Task: estimate the PBE result for NbCu2 (space group P6422) (at 4.5 GPa).
Answer: lattice parameter a 4.574 angstrom, cell length c 6.959 angstrom, ρ_calc 8.693 g/cm3, ⟨dNN⟩ 2.573 angstrom, shortest bond length from Nb to its first coordination sphere 2.618 angstrom and maximum distance from Nb to its first-shell neighbors 2.685 angstrom

Q: What does r2SCAN give for BaCa2Ti3O9 (space group Cmmm)?
A: The lattice parameter a is 5.537 angstrom, the cell length b is 16.54 angstrom, the cell length c is 3.904 angstrom, the ρ_calc is 4.693 g/cm3, the ⟨dNN⟩ is 2.093 angstrom and the shortest bond length from O to its first coordination sphere is 1.924 angstrom.

Q: What does PBE+D3(BJ) give for TaMoS4 (space group P-6m2) (at 3 GPa)?
A: The lattice parameter a is 3.198 angstrom, the cell length c is 11.65 angstrom, the ρ_calc is 6.521 g/cm3, the ⟨dNN⟩ is 2.422 angstrom, the shortest bond length from Mo to its first coordination sphere is 2.403 angstrom and the maximum distance from Mo to its first-shell neighbors is 2.403 angstrom.

Q: What does PBE give for orthorhombic WVO5 (space group Pmn21, #31) (spin-unpolarized)?
A: The lattice parameter a is 3.824 angstrom, the cell length b is 3.992 angstrom, the cell length c is 11.98 angstrom, the ρ_calc is 5.717 g/cm3 and the ⟨dNN⟩ is 1.786 angstrom.

Task: estimate the PBEsol result for α-quartz GeO2 (uniaxial [1-100] strain of -0.75%).
Answer: lattice parameter a 4.962 angstrom, cell length c 5.698 angstrom, ρ_calc 4.269 g/cm3, ⟨dNN⟩ 1.752 angstrom, shortest bond length from Ge to its first coordination sphere 1.751 angstrom and maximum distance from Ge to its first-shell neighbors 1.758 angstrom
Measurements on unstrained GeO2 (hexagonal quartz-like, P3121) find a density of 4.28 g/cm³. Measurements on unstrained GeO2 (quartz type, P3121) find a = 4.972, c = 5.648 Å.

Q: What does PBEsol give for monoclinic Y2GeSiO7 (space group Cm, #8) (uniaxial [001] strain of +2%)?
A: The lattice parameter a is 6.879 angstrom, the cell length b is 8.967 angstrom, the cell length c is 4.943 angstrom, the ρ_calc is 4.349 g/cm3, the ⟨dNN⟩ is 1.785 angstrom and the shortest bond length from Y to its first coordination sphere is 2.202 angstrom.

Task: estimate the r²SCAN+rVV10 result for hexagonal GeSb4Te7 (space group P-3m1) (-2.4% biaxial strain in the (0001) plane).
Answer: lattice parameter a 4.172 angstrom, cell length c 24.73 angstrom, ρ_calc 6.472 g/cm3, ⟨dNN⟩ 2.984 angstrom, shortest bond length from Sb to its first coordination sphere 2.973 angstrom and maximum distance from Sb to its first-shell neighbors 3.160 angstrom
When unstrained GeSb4Te7 (hexagonal, P-3m1) is measured, a = 4.21, c = 23.65 Å. When unstrained GeSb4Te7 (trigonal, P-3m1) is measured, the density is 6.503 g/cm³ (calculated from lattice parameters).

Q: What does PBE give for tetragonal Ti2SrBaO6 (space group P4/mmm, #123) (1.5 GPa)?
A: The lattice parameter a is 5.624 angstrom, the cell length c is 3.971 angstrom, the ρ_calc is 5.509 g/cm3, the ⟨dNN⟩ is 2.150 angstrom, the shortest bond length from Ti to its first coordination sphere is 1.985 angstrom and the maximum distance from Ti to its first-shell neighbors is 1.989 angstrom.

Q: What does PBEsol give for Co3NiGeSi3 (space group Pm)?
A: The lattice parameter a is 5.208 angstrom, the cell length b is 3.096 angstrom, the cell length c is 5.865 angstrom, the ρ_calc is 6.890 g/cm3, the ⟨dNN⟩ is 2.268 angstrom and the lattice angle β of the conventional cell is 90.10 deg.

Task: estimate the PBE result for alpha-quartz SiO2 (biaxial ε∥ = +2%, (0001) plane).
Answer: lattice parameter a 5.130 angstrom, cell length c 5.495 angstrom, ρ_calc 2.390 g/cm3, ⟨dNN⟩ 1.627 angstrom, shortest bond length from O to its first coordination sphere 1.627 angstrom and maximum distance from O to its first-shell neighbors 1.628 angstrom
Experimentally, unstrained SiO2 (α-quartz, P3121) has a = 4.913, c = 5.405 Å. Experimentally, unstrained SiO2 (β-quartz (low-temperature form, trigonal), P3121) has a density of 2.65 g/cm³ (293 K).

Task: estimate the rev-vdW-DF2 result for ScGe2SbSe5 (space group P3m1) (-0.75% biaxial strain in the (0001) plane).
Answer: lattice parameter a 3.931 angstrom, cell length c 16.07 angstrom, ρ_calc 5.457 g/cm3, ⟨dNN⟩ 2.736 angstrom, shortest bond length from Sb to its first coordination sphere 2.765 angstrom and maximum distance from Sb to its first-shell neighbors 3.059 angstrom

Task: estimate the PBEsol result for rhombohedral Be2RbBO3F2 (space group R32, #155) (uniaxial [0001] strain of -2%).
Answer: lattice parameter a 4.454 angstrom, cell length c 19.47 angstrom, ρ_calc 2.982 g/cm3, ⟨dNN⟩ 1.605 angstrom, shortest bond length from Rb to its first coordination sphere 2.817 angstrom and maximum distance from Rb to its first-shell neighbors 2.817 angstrom
Experiment gives unstrained Be2RbBO3F2 (R32) a = 4.439, c = 19.82 Å (293 K, diffraction).

Task: estimate the PBEsol result for tetragonal CuNiCo (space group I4mm, #107) (uniaxial [110] strain of +0.5%).
Answer: lattice parameter a 2.469 angstrom, cell length c 10.55 angstrom, ρ_calc 9.353 g/cm3, ⟨dNN⟩ 2.426 angstrom, shortest bond length from Cu to its first coordination sphere 2.469 angstrom and maximum distance from Cu to its first-shell neighbors 2.521 angstrom

Q: What does r2SCAN give for orthorhombic AlCu3 (space group Pmmm, #47)?
A: The lattice parameter a is 2.742 angstrom, the cell length b is 3.353 angstrom, the cell length c is 5.289 angstrom, the ρ_calc is 7.433 g/cm3, the ⟨dNN⟩ is 2.531 angstrom and the shortest interatomic distance involving Cu is 2.524 angstrom.

Q: What does PBEsol give for orthorhombic W2C (space group Pbcn, #60) (uniaxial [001] strain of +0.8%)?
A: The lattice parameter a is 4.697 angstrom, the cell length b is 6.035 angstrom, the cell length c is 5.224 angstrom, the ρ_calc is 17.03 g/cm3, the ⟨dNN⟩ is 2.100 angstrom and the shortest bond length from W to its first coordination sphere is 2.100 angstrom.
Measurements on W2C (Pbcn) find a = 4.719, b = 6.017, c = 5.181 Å (single crystal, single-crystal X-ray diffraction, on the paper's own axes). Measurements on unstrained W2C (hexagonal close-packed, P63/mmc) find a density of 17.34 g/cm³ (X-ray density).

Task: estimate the PBE+D3(BJ) result for trigonal Al2Se3 (space group P-3m1, #164) (uniaxial [1-100] strain of +1.6%).
Answer: lattice parameter a 3.693 angstrom, cell length c 9.216 angstrom, ρ_calc 4.483 g/cm3, ⟨dNN⟩ 2.504 angstrom, shortest bond length from Se to its first coordination sphere 2.447 angstrom and maximum distance from Se to its first-shell neighbors 2.792 angstrom
When unstrained Al2Se3 (α) is measured, the density is 3.91 g/cm³.

Task: estimate the r²SCAN+D3(BJ) result for monoclinic MoW3S2Te6 (space group Pm, #6) (uniaxial [100] strain of -1.2%).
Answer: lattice parameter a 6.181 angstrom, cell length b 3.400 angstrom, cell length c 13.82 angstrom, ρ_calc 8.446 g/cm3, ⟨dNN⟩ 2.585 angstrom and shortest bond length from W to its first coordination sphere 2.393 angstrom

Q: What does PBE give for BaYAs (space group I4/mmm) (-1% biaxial strain in the (110) plane)?
A: The lattice parameter a is 4.447 angstrom, the cell length c is 17.41 angstrom, the ρ_calc is 5.812 g/cm3, the ⟨dNN⟩ is 2.937 angstrom, the shortest bond length from As to its first coordination sphere is 2.844 angstrom and the maximum distance from As to its first-shell neighbors is 3.450 angstrom.

Q: What does PBE give for hexagonal InSc2 (space group P63/mmc, #194)?
A: The lattice parameter a is 5.055 angstrom, the cell length c is 6.287 angstrom, the ρ_calc is 4.888 g/cm3 and the ⟨dNN⟩ is 2.993 angstrom.
When it is measured, a = 5.05, c = 6.3 Å (powder).

Task: estimate the LDA result for HfGeSi4N8 (space group R3m).
Answer: lattice parameter a 5.656 angstrom, cell length c 14.06 angstrom, ρ_calc 6.083 g/cm3, ⟨dNN⟩ 1.852 angstrom, shortest bond length from Hf to its first coordination sphere 2.054 angstrom and maximum distance from Hf to its first-shell neighbors 2.091 angstrom

Task: estimate the rev-vdW-DF2 result for h-BN (biaxial ε∥ = -0.75%, (0001) plane).
Answer: lattice parameter a 2.491 angstrom, cell length c 6.540 angstrom, ρ_calc 2.345 g/cm3, ⟨dNN⟩ 1.438 angstrom, shortest bond length from N to its first coordination sphere 1.438 angstrom and maximum distance from N to its first-shell neighbors 1.438 angstrom
Experimentally, unstrained BN (hexagonal (layered), P63/mmc) has a = 2.504, c = 6.661 Å. Experimentally, unstrained BN (hexagonal, P63/mmc) has a density of 2.27 g/cm³ (ceramic, sintered).

Task: estimate the PBE result for InGaZnO4 (space group R3m) (+1.6% biaxial strain in the (0001) plane).
Answer: lattice parameter a 3.410 angstrom, cell length c 25.71 angstrom, ρ_calc 6.040 g/cm3, ⟨dNN⟩ 2.014 angstrom, shortest bond length from Zn to its first coordination sphere 2.000 angstrom and maximum distance from Zn to its first-shell neighbors 2.038 angstrom
When InGaZnO4 (amorphous) is measured, the density is 5.9 g/cm³ (film, X-ray reflectivity).

Task: estimate the PBE result for hexagonal Ni12Tm2P7 (space group P-6, #174).
Answer: lattice parameter a 9.006 angstrom and cell length c 3.663 angstrom
In the lab, Ni12Tm2P7 (P-6) shows a = 9.058, c = 3.664 Å (single crystal, single-crystal X-ray diffraction).

Task: estimate the rev-vdW-DF2 result for hexagonal ordered Si0.5Ge0.5C (space group P-6m2, #187).
Answer: lattice parameter a 3.168 angstrom, cell length c 6.932 angstrom, ρ_calc 3.438 g/cm3, ⟨dNN⟩ 1.829 angstrom, shortest bond length from C to its first coordination sphere 1.829 angstrom and maximum distance from C to its first-shell neighbors 1.829 angstrom

Q: What does PBE give for orthorhombic HfO2 (space group Pca21, #29) (biaxial ε∥ = -2%, (001) plane)?
A: The lattice parameter a is 5.162 angstrom, the cell length b is 4.947 angstrom, the cell length c is 5.143 angstrom, the ρ_calc is 10.65 g/cm3, the ⟨dNN⟩ is 2.052 angstrom and the shortest bond length from Hf to its first coordination sphere is 2.021 angstrom.
As measured, unstrained HfO2 (tetragonal, P42/nmc) has a density of 10010 kg/m³.

Task: estimate the PBE+U result for Na3Ag2CoO4 (space group Pmn21).
Answer: lattice parameter a 7.877 angstrom, cell length b 5.922 angstrom and cell length c 6.107 angstrom

Q: What does PBE give for rocksalt LaSe (3 GPa)?
A: The lattice parameter a is 6.024 angstrom, the ρ_calc is 6.619 g/cm3, the ⟨dNN⟩ is 3.012 angstrom, the shortest bond length from La to its first coordination sphere is 3.012 angstrom, the maximum distance from La to its first-shell neighbors is 3.012 angstrom and the ΔV/V0 is -3.880 %.
Measurements on LaSe (NaCl type, Fm-3m) at ambient pressure find a = 6.066 Å.

Q: What does PBEsol give for Mo7CrN8 (space group P3m1)?
A: The lattice parameter a is 5.646 angstrom, the cell length c is 5.562 angstrom, the ρ_calc is 9.039 g/cm3 and the ⟨dNN⟩ is 2.098 angstrom.

Q: What does PBEsol give for monoclinic VTa3O10 (space group Pm, #6)?
A: The lattice parameter a is 3.885 angstrom, the cell length b is 3.783 angstrom, the cell length c is 12.69 angstrom, the ρ_calc is 6.711 g/cm3, the ⟨dNN⟩ is 1.847 angstrom and the lattice angle β of the conventional cell is 90.14 deg.

Q: What does PBE give for cubic CdNiTb4 (space group F-43m, #216)?
A: The lattice parameter a is 13.54 angstrom.
As measured, it has a = 13.534 Å (Guinier powder X-ray diffraction).

Q: What does PBE give for orthorhombic Mn2Sm2TbGe3 (space group Cmcm, #63)?
A: The lattice parameter a is 4.270 angstrom, the cell length b is 11.17 angstrom and the cell length c is 14.20 angstrom.

Task: estimate the PBE result for ScSn2BiO6 (space group Imm2).
Answer: lattice parameter a 5.983 angstrom, cell length b 8.270 angstrom, cell length c 6.250 angstrom, ρ_calc 6.309 g/cm3, ⟨dNN⟩ 2.091 angstrom and shortest bond length from O to its first coordination sphere 1.968 angstrom